Crystal  Symmetry  System  Method  Result  expt.
MoVFeO<sub>7</sub>  No. 2  -  r2SCANh  atomic volume 14.2 Å³ per atom  volume = 14.30 Å³/atom (153 K, diffraction)
Bi4O7  P-1  -  hybrid DFT (HSE06)  smallest HSE06 direct gap between the first and second conduction bands near the band edge (up to 5 eV) 1.01 eV  -
6H-SiC  P63mc  temperature: 300, carriers: electrons, doping: 19  r2SCAN's bands with HSE06's correction to the gap (without spin-orbit coupling)  theoretical band gap of the band structure used 2.92 eV  -
orthorhombic FeMnP  -  -  DFT (r2SCAN)  formation enthalpy -0.50 eV atom⁻¹  -
InAg<sub>5</sub>Mg<sub>2</sub>  No. 55  -  DFT (r2SCAN)  DFT-r2SCAN H<sub>2</sub>O adsorption energy -0.70 eV; DFT-r2SCAN NH<sub>3</sub> adsorption energy -0.91 eV; adsorption energy of H<sub>2</sub>O relative to that of NH<sub>3</sub> at the r²SCAN level 0.208 eV  -
ZnTe  No. 181  -  r2SCAN+rVV10  calculated density 6.29 g/cc; signed distance to the hull of all other phases (positive above) 141 meV atom⁻¹; atomization energy per atom 2.49 eV atom⁻¹  ZnTe (F-43m): density = 5.51 g/cm³ (300 K); ZnTe (ZnS type, F-43m): cohesive energy = 109 kcal/mol (atomization enthalpy at 298 K, thermochemical cycle)
Zr<sub>10</sub>Si<sub>3</sub>Sb<sub>3</sub>  No. 189  O in an interstitial position  DFT (r2SCAN)  O binding energy (one added atom) 5.57 eV; excess volume of the cell with one added O atom over the pristine cell -6.0 Å³  -
Pd<sub>4</sub>SrSi<sub>4</sub>  No. 87  -  DFT (r2SCAN)  formation enthalpy -0.65 eV atom⁻¹  -